First-principles data

According to PBE, the Al6As5P (010) surface (Cm) (film thickness 6.0 Å) has a conduction band minimum below the vacuum level of 5.04 eV.

According to PBE+D3(BJ), B1 LiCl has a ΔH_f of -2.10 eV atom⁻¹. Experimentally, LiCl (Fm-3m) has a formation enthalpy of -409.9 kJ/mol (298 K).

At the PBEsol level, Fe2CoPd (P4/mmm) (remark: without LO-TO splitting) shows a highest-frequency Γ mode without LO–TO splitting of 264 cm-1.

At the HSE06@PBE level, InSe (R3m) shows a calculated energy band gap of 0.89 eV. When InSe (R3m) is measured, the band gap is 1.35 eV (at an unstated temperature, from exciton peaks in transmission).

According to optB88-vdW, the (110) surface of In2PAs (I-42d) (8.6 Å film) (remark: doubtful: it includes the strain energy of another functional's geometry) has an E_surf of 0.67 J/m^2.

At the r2SCAN level, RbInTe2 (I4/mcm) shows a length of lattice vector a of 8.963 Å, a cell length c of 7.461 Å, a calculated density of 5.048 g/cm3, an average distance from each atom to its closest neighbor of 3.060 Å and a smallest interatomic separation of 2.837 Å.

At the PBE level, CoCu2 (I4/mmm) shows an electronic DOS in a window of about ±0.2 eV centered on the Fermi energy of 0.819 states/eV per atom, a mean Fermi velocity ⟨v_F⟩ of 3.549 10⁵ m/s, a spin polarization near the Fermi level of -62.15 % and a highest spin magnetic moment among all atomic sites of 1.649 μB.

At the r2SCAN level, Fe6AlAsN2 (I-42m) shows an electronic DOS in a window of about ±0.2 eV centered on the Fermi energy of 0.619 states/eV per atom, a spin polarization near the Fermi level of -48.81 % and a highest spin magnetic moment among all atomic sites of 2.011 μB.

At the PBE level, Ti2HgSn (Pmmm) shows an electronic DOS in a window of about ±0.4 eV centered on the Fermi energy of 0.822 states/eV per atom.

At the PBEsol level, a zinc substitutional on aluminum (ZnAl) in zinc-blende AlN (x_Zn = 12.5%) (remark: doubtful: the moment doesn't fit the electron count, so bands are partly filled on this k-mesh) shows a calculated largest E_g near the Fermi energy of 2.961 eV and a calculated HOMO-LUMO gap of 0.000 eV. As measured, undoped AlN (zincblende, F-43m) has a band gap of 5.34 eV.

According to HSE06, a nanosheet of BN (P-6m2) (3-layer) has a valence band maximum below the vacuum level of 6.59 eV.

According to PBE, Ti2SnO6 (C222) has an average high-frequency dielectric constant of 3.183.

At the PBEsol level, a nanosheet of PbBr2 shows a conduction band minimum below the vacuum level of 4.26 eV.

According to rev-vdW-DF2, the ordered TiGe0.5Si1.5 (001) surface (P2/c) (film thickness 8.6 Å) (remark: doubtful: it includes the strain energy of another functional's geometry) has an E_surf of 1.98 J/m^2.

At the PBE level, a tin substitutional on antimony (SnSb) in CuAu-I-type GaAs0.5Sb0.5 (x_Sn = 25%) shows a calculated HOMO-LUMO gap of 0.000 eV.

According to PBE, La3ScIn2 (P-3m1) has an electronic DOS in a window of about ±0.2 eV centered on the Fermi energy of 1.473 states/eV per atom.

At the LDA level, the Li4RhH4 (001) surface (I4/m) (film thickness 8.1 Å) shows an E_surf of 0.91 J/m^2.

At the PBEsol level, the ordered Sr0.5Ca0.5 (110) surface (P4/mmm) (film thickness 17.3 Å) shows an E_surf of 0.65 J/m^2.

According to HSEsol, the hexagonal Na3Bi (0001) surface (P63/mmc) (film thickness 9.6 Å) has a calculated energy band gap of 0.55 eV. In the lab, Na3Bi (6-layer polytype, P63/mmc) shows a band gap of 0.07 eV (film, 3 layers, 4.5 K, scanning tunnelling spectroscopy).

At the r2SCAN level, a neutral Mo vacancy in TiNbMoSi6 (P2) (36-atom cell) shows an electronic DOS in a window of about ±0.4 eV centered on the Fermi energy of 0.301 states/eV per atom.

At the r2SCAN+D4 level, Bi2Sb6SeS5Te6 (Pm) shows a hole effective mass (harmonic mean over directions) of 0.291 mₑ.

According to PBEsol, AlBP2 (Pmc21) has a cell volume per atom of 15.7 Å3/atom.

At the PBE level, a neutral As-on-Nb antisite in NbAs2 (C2/m) (36-atom cell, As-rich) (remark: doubtful) shows an E_f of 2.24 eV.

At the rSCAN level, ZrSnS4 (P2/m) (remark: doubtful: it includes the strain energy of another functional's geometry) shows a ΔH_f of -1.09 eV atom⁻¹.